Within r²SCAN+rVV10, orthorhombic Cs2TiTe3 (cesium titanium telluride) (Cmcm) is found to have a nearest-neighbour Ti–Te distance of 2.58 Å and a nearest-neighbour Cs–Te distance of 3.79 Å.

Within r2SCAN meta-GGA, orthorhombic intermetallic Ag7Zn2Ga2 (Imm2) is found to have a nearest-neighbour Ag–Ga distance of 2.65 Å and a nearest-neighbour Ag–Zn distance of 2.69 Å.

CuS2 (Pa-3) was studied in HSE06 hybrid DFT, where its computed band gap E_g equals 0.00 eV. Measurements on it find a band gap of 0 eV (a metal, no gap).

Within r2SCAN meta-GGA, rhombohedral Mg2AlVO6 (magnesium aluminum vanadium oxide) (R3) is found to have an energy above the convex hull of 113 meV per atom, a cohesive energy of the solid of 5.74 eV atom⁻¹ and a calculated density of 3.91 g/cm3.

Within HSE06 hybrid DFT, orthorhombic Sr2MgTe3 (strontium magnesium telluride) (Pnma) is found to have a computed band gap E_g of 2.43 eV.

Within r²SCAN+rVV10, Sr2GaSbSe5 (Cmc21) is found to have a Bader volume averaged over Sr sites of 19.3 Å³, a Bader volume averaged over Ga sites of 14.4 Å³, a Bader volume averaged over Sb sites of 22.1 Å³ and a Bader volume averaged over Se sites of 33.1 Å³.

Within r²SCAN+U, monoclinic CdInVF6 (cadmium indium vanadium fluoride) (C2) is found to have a V_zz at the V nucleus of 8.16 ×10²¹ V/m², an asymmetry parameter of the electric field gradient at V of 0.17, a magnitude of C_Q(V) of 10.3 MHz and a highest nuclear quadrupole resonance frequency of vanadium of 2.19 MHz.

orthorhombic LiCuPtO4 (lithium copper platinum oxide) (Imma) was studied in r²SCAN+U, where its DOS(E_F) equals 0.38 per eV per atom.

monoclinic CuLa2S6Sb (P21/c) was studied in r2SCAN meta-GGA, where its lanthanum 5d density of states at the Fermi energy per eV per lanthanum atom equals 0.006, its lanthanum 4f density of states at the Fermi energy per eV per lanthanum atom equals 0.003, its copper 3d density of states at the Fermi energy per eV per copper atom equals 0.16, its antimony 5s density of states at the Fermi energy per eV per antimony atom equals 0.012, its antimony 5p density of states at the Fermi energy per eV per antimony atom equals 0.005 and its sulfur 3p density of states at the Fermi energy per eV per sulfur atom equals 0.041.

orthorhombic Y2IrAs (yttrium iridium arsenide) (Amm2) was studied in r2SCAN meta-GGA, where its formation energy equals -1.22 eV atom⁻¹.

rhombohedral CCl18Cs2Zr7 (R-3) was studied in HSE06 hybrid DFT, where its computed direct band gap equals 0.73 eV.

rhombohedral intermetallic CaCu9In2 (R-3m) was studied in r2SCAN meta-GGA, where its DOS(E_F) equals 0.30 per eV per atom.

Within r2SCAN meta-GGA, Sc6RhIn5 (Cmmm) is found to have an electron occupation of the 3d subshell per scandium atom of 1.9, a mean energy of the filled scandium 3d states measured from the Fermi level of -1.97 eV, an electron occupation of the 4d subshell per rhodium atom of 8.4, a mean energy of the filled rhodium 4d states measured from the Fermi level of -2.73 eV, an electron occupation of the 5s subshell per indium atom of 1.2 and a mean energy of the filled indium 5s states measured from the Fermi level of -6.30 eV.

Within r²SCAN + spin-orbit coupling, monoclinic C6H16Cl2GeP2 (C2/c) is found to have a VB spin splitting of 0.00 meV, a spin-splitting coefficient α_VB of 0.00 eV Å, a spin splitting of the conduction band of 0.00 meV and a spin-splitting coefficient α_CB of 0.00 eV Å.

Within r2SCAN meta-GGA, Sr2ZnMoO6 (Fm-3m) is found to have an E(VB) − E(VB−1) of 0.00 eV.

Within r2SCAN meta-GGA, monoclinic Cu3GeSSe3 (Cm) is found to have a mean Bader effective charge Q_B of Cu of 0.49 e, a mean Bader effective charge Q_B of Ge of 1.03 e, a mean Bader effective charge Q_B of Se of -0.58 e and a mean Bader effective charge Q_B of S of -0.78 e.